Simulation summary

DFT-r2SCAN gives PdAgZnGa (F-43m, cubic) an elastic stiffness constant C$_{44}$ of 60.78 GPa and a VRH Poisson's ratio of 0.399. SevenNet-l3i5 (machine-learned potential) predicts that UAsSe (I4/mmm) has an elastic stiffness constant C$_{44}$ of 43.58 GPa, a VRH Poisson's ratio of 0.276, a polycrystalline longitudinal sound velocity of 3.821 km s⁻¹, a shear sound speed (polycrystalline) of 2.126 km s⁻¹ and a θ$_{D}$ from the mean sound velocity of 251.7 K. MACE-MPA-0 (machine-learned potential) gives Mg2HgZnS4 (R3m) an elastic stiffness constant C$_{44}$ of 17.64 GPa, a VRH Poisson's ratio of 0.337, a polycrystalline longitudinal sound velocity of 4.593 km s⁻¹, a shear sound speed (polycrystalline) of 2.276 km s⁻¹ and a θ$_{D}$ from the mean sound velocity of 265.9 K. rev-vdW-DF2 predicts that As$_{4}$Se$_{3}$ (R-3m, rhombohedral) has an elastic stiffness constant C$_{44}$ of 36.35 GPa and a VRH Poisson's ratio of 0.243. vdW-DF-cx gives Li2PdIn (F-43m) an elastic stiffness constant C$_{44}$ of 42.93 GPa and a VRH Poisson's ratio of 0.347. DFT-r2SCAN gives Heusler LuNi$_{2}$Sn (Fm-3m, cubic) an elastic stiffness constant C$_{44}$ of 52.22 GPa, a VRH Poisson's ratio of 0.341, a polycrystalline longitudinal sound velocity of 4.269 km s⁻¹, a shear sound speed (polycrystalline) of 2.099 km s⁻¹ and a θ$_{D}$ from the mean sound velocity of 278.8 K. SevenNet-l3i5+D3(BJ) (machine-learned potential) predicts that Bi$_{4}$As$_{2}$S$_{3}$ (P-3m1, trigonal) has an elastic stiffness constant C$_{44}$ of 33.62 GPa and a VRH Poisson's ratio of 0.294. SevenNet-l3i5 (machine-learned potential) gives Hf2TeSe (P-6m2) an elastic stiffness constant C$_{44}$ of 79.14 GPa, a VRH Poisson's ratio of 0.280, a polycrystalline longitudinal sound velocity of 4.220 km s⁻¹, a shear sound speed (polycrystalline) of 2.331 km s⁻¹ and a θ$_{D}$ from the mean sound velocity of 279.0 K. PET-OMAD-S (machine-learned potential) gives Nb$_{8}$Au (I4/mmm, tetragonal) an elastic stiffness constant C$_{44}$ of 39.24 GPa, a VRH Poisson's ratio of 0.390, a polycrystalline longitudinal sound velocity of 4.630 km s⁻¹, a shear sound speed (polycrystalline) of 1.966 km s⁻¹ and a θ$_{D}$ from the mean sound velocity of 254.8 K. PET-OMat-S (machine-learned potential) gives NaCaSbCl$_{6}$ (P312, trigonal) an elastic stiffness constant C$_{44}$ of 5.55 GPa, a VRH Poisson's ratio of 0.317, a polycrystalline longitudinal sound velocity of 3.200 km s⁻¹, a shear sound speed (polycrystalline) of 1.657 km s⁻¹ and a θ$_{D}$ from the mean sound velocity of 178.9 K. PET-OMat-S (machine-learned potential) gives CuSn$_{5}$Sb$_{4}$ (I4/mmm, tetragonal) an elastic stiffness constant C$_{44}$ of 6.13 GPa and a VRH Poisson's ratio of 0.358. PET-OMat-S (machine-learned potential) gives Ti$_{3}$TaCo$_{4}$ (R-3m, rhombohedral) an elastic stiffness constant C$_{44}$ of 20.43 GPa, a VRH Poisson's ratio of 0.415, a polycrystalline longitudinal sound velocity of 4.907 km s⁻¹, a shear sound speed (polycrystalline) of 1.871 km s⁻¹ and a θ$_{D}$ from the mean sound velocity of 265.7 K. PET-OMat-S (machine-learned potential) predicts that Ni$_{2}$Cu$_{4}$Al (R3m, rhombohedral) has an elastic stiffness constant C$_{44}$ of 52.39 GPa, a VRH Poisson's ratio of 0.330, a polycrystalline longitudinal sound velocity of 5.279 km s⁻¹, a shear sound speed (polycrystalline) of 2.656 km s⁻¹ and a θ$_{D}$ from the mean sound velocity of 388.7 K. MACE-MPA-0 (machine-learned potential) gives SnB2TiO6 (R-3) an elastic stiffness constant C$_{44}$ of 28.17 GPa, a VRH Poisson's ratio of 0.327, a polycrystalline longitudinal sound velocity of 6.472 km s⁻¹, a shear sound speed (polycrystalline) of 3.280 km s⁻¹ and a θ$_{D}$ from the mean sound velocity of 485.8 K. SevenNet-l3i5 (machine-learned potential) predicts that Cd$_{6}$Zn (R-3, rhombohedral) has an elastic stiffness constant C$_{44}$ of 3.58 GPa, a VRH Poisson's ratio of 0.416, a polycrystalline longitudinal sound velocity of 2.347 km s⁻¹, a shear sound speed (polycrystalline) of 0.890 km s⁻¹ and a θ$_{D}$ from the mean sound velocity of 107.1 K. MACE-MPA-0 (machine-learned potential) predicts that BaSrIn$_{2}$P$_{2}$ (P-3m1, trigonal) has an elastic stiffness constant C$_{44}$ of 22.43 GPa, a VRH Poisson's ratio of 0.263, a polycrystalline longitudinal sound velocity of 3.705 km s⁻¹, a shear sound speed (polycrystalline) of 2.102 km s⁻¹ and a θ$_{D}$ from the mean sound velocity of 225.0 K. DFT-r2SCAN gives CrPt$_{4}$Ni$_{3}$ (I4/mmm, tetragonal) (remark: doubtful) an elastic stiffness constant C$_{44}$ of 128.7 GPa, a m$_{L}$ (most magnetic element) of 0.013 μB, a VRH Poisson's ratio of 0.298, a polycrystalline longitudinal sound velocity of 4.808 km s⁻¹, a shear sound speed (polycrystalline) of 2.577 km s⁻¹ and a θ$_{D}$ from the mean sound velocity of 360.8 K. PET-OMat-S (machine-learned potential) gives LaRh2Ga2 (P4/nmm) an elastic stiffness constant C$_{44}$ of 21.46 GPa, a VRH Poisson's ratio of 0.397, a polycrystalline longitudinal sound velocity of 4.150 km s⁻¹, a shear sound speed (polycrystalline) of 1.714 km s⁻¹ and a θ$_{D}$ from the mean sound velocity of 215.4 K. In experiments on it, the Debye temperature is 220 K (polycrystal, calorimetric, relaxation calorimetry). MACE-MPA-0 (machine-learned potential) gives Mn$_{4}$Pd$_{4}$Ni (I4/mmm, tetragonal) an elastic stiffness constant C$_{44}$ of 72.62 GPa, a VRH Poisson's ratio of 0.298, a polycrystalline longitudinal sound velocity of 4.466 km s⁻¹, a shear sound speed (polycrystalline) of 2.396 km s⁻¹ and a θ$_{D}$ from the mean sound velocity of 323.2 K. MACE-MPA-0 (machine-learned potential) gives LaZn$_{2}$Si$_{2}$N (P4/mmm, tetragonal) an elastic stiffness constant C$_{44}$ of 42.30 GPa, a frequency of the highest optical mode at Γ in the computed cell of 491.0 cm^-1, a VRH Poisson's ratio of 0.344, a polycrystalline longitudinal sound velocity of 5.314 km s⁻¹, a shear sound speed (polycrystalline) of 2.591 km s⁻¹ and a θ$_{D}$ from the mean sound velocity of 341.2 K. SevenNet-l3i5 (machine-learned potential) gives Ru$_{2}$IrO$_{6}$ (P-3m1, trigonal) an elastic stiffness constant C$_{44}$ of 104.7 GPa, a VRH Poisson's ratio of 0.357, a polycrystalline longitudinal sound velocity of 6.431 km s⁻¹, a shear sound speed (polycrystalline) of 3.034 km s⁻¹ and a θ$_{D}$ from the mean sound velocity of 477.5 K. MACE-MPA-0 (machine-learned potential) gives KNa2YCl6 (R3) an elastic stiffness constant C$_{44}$ of 7.39 GPa, a VRH Poisson's ratio of 0.315, a polycrystalline longitudinal sound velocity of 3.454 km s⁻¹, a shear sound speed (polycrystalline) of 1.796 km s⁻¹ and a θ$_{D}$ from the mean sound velocity of 193.3 K. PET-OMat-S (machine-learned potential) gives MnNi$_{2}$Bi (P4/mmm, tetragonal) an elastic stiffness constant C$_{44}$ of 47.89 GPa, a frequency of the highest optical mode at Γ in the computed cell of 196.7 cm^-1, a VRH Poisson's ratio of 0.330, a polycrystalline longitudinal sound velocity of 3.187 km s⁻¹, a shear sound speed (polycrystalline) of 1.605 km s⁻¹ and a θ$_{D}$ from the mean sound velocity of 216.9 K. SevenNet-0 (machine-learned potential) predicts that RbSnBi (P6$_{3}$mc, hexagonal) has an elastic stiffness constant C$_{44}$ of 5.50 GPa, a VRH Poisson's ratio of 0.266, a polycrystalline longitudinal sound velocity of 1.923 km s⁻¹, a shear sound speed (polycrystalline) of 1.086 km s⁻¹ and a θ$_{D}$ from the mean sound velocity of 102.3 K. EAM (force field) gives Co$_{2}$Pd$_{2}$Ni$_{3}$ (R3m, rhombohedral) an elastic stiffness constant C$_{44}$ of 54.27 GPa, a VRH Poisson's ratio of 0.336, a polycrystalline longitudinal sound velocity of 4.975 km s⁻¹, a shear sound speed (polycrystalline) of 2.474 km s⁻¹ and a θ$_{D}$ from the mean sound velocity of 358.1 K. vdW-DF2 gives RbTlHg$_{2}$Sb$_{2}$ (P-3m1, trigonal) an elastic stiffness constant C$_{44}$ of 8.20 GPa, a VRH Poisson's ratio of 0.285, a polycrystalline longitudinal sound velocity of 2.160 km s⁻¹, a shear sound speed (polycrystalline) of 1.185 km s⁻¹ and a θ$_{D}$ from the mean sound velocity of 115.3 K. PET-OMat-S (machine-learned potential) predicts that Zr$_{2}$SnP (P6$_{3}$/mmc, hexagonal) has an elastic stiffness constant C$_{44}$ of 82.61 GPa, a VRH Poisson's ratio of 0.323, a polycrystalline longitudinal sound velocity of 4.949 km s⁻¹, a shear sound speed (polycrystalline) of 2.529 km s⁻¹ and a θ$_{D}$ from the mean sound velocity of 304.5 K. PET-MAD-S 1.6 (machine-learned potential) gives V$_{4}$GaPb (P4/mmm, tetragonal) an elastic stiffness constant C$_{44}$ of 83.87 GPa, a VRH Poisson's ratio of 0.299, a polycrystalline longitudinal sound velocity of 5.053 km s⁻¹, a shear sound speed (polycrystalline) of 2.703 km s⁻¹ and a θ$_{D}$ from the mean sound velocity of 362.7 K. MACE-MPA-0 (machine-learned potential) predicts that rocksaline MgWN$_{2}$ has an elastic stiffness constant C$_{44}$ of 59.11 GPa, a VRH Poisson's ratio of 0.271, a polycrystalline longitudinal sound velocity of 5.293 km s⁻¹, a shear sound speed (polycrystalline) of 2.969 km s⁻¹ and a θ$_{D}$ from the mean sound velocity of 456.0 K. DFT-PBEsol predicts that Li$_{2}$SrCrO$_{4}$ (I-42m, tetragonal) has an elastic stiffness constant C$_{44}$ of 34.86 GPa, a largest on-site spin moment of 1.549 μB, a VRH Poisson's ratio of 0.304, a polycrystalline longitudinal sound velocity of 6.024 km s⁻¹, a shear sound speed (polycrystalline) of 3.198 km s⁻¹ and a θ$_{D}$ from the mean sound velocity of 470.9 K. PET-OMat-S (machine-learned potential) gives Ga$_{3}$AlBAs$_{5}$ (R3m, rhombohedral) an elastic stiffness constant C$_{44}$ of 38.20 GPa, a VRH Poisson's ratio of 0.243, a H$_{V}$ (empirical estimate) of 6.338 GPa, a polycrystalline longitudinal sound velocity of 5.107 km s⁻¹, a shear sound speed (polycrystalline) of 2.975 km s⁻¹ and a θ$_{D}$ from the mean sound velocity of 351.9 K. PET-OMAD-S (machine-learned potential) predicts that Ga7P2Bi4Sb (R3m) has an elastic stiffness constant C$_{44}$ of 19.41 GPa, a VRH Poisson's ratio of 0.306, a polycrystalline longitudinal sound velocity of 3.440 km s⁻¹, a shear sound speed (polycrystalline) of 1.818 km s⁻¹ and a θ$_{D}$ from the mean sound velocity of 200.2 K.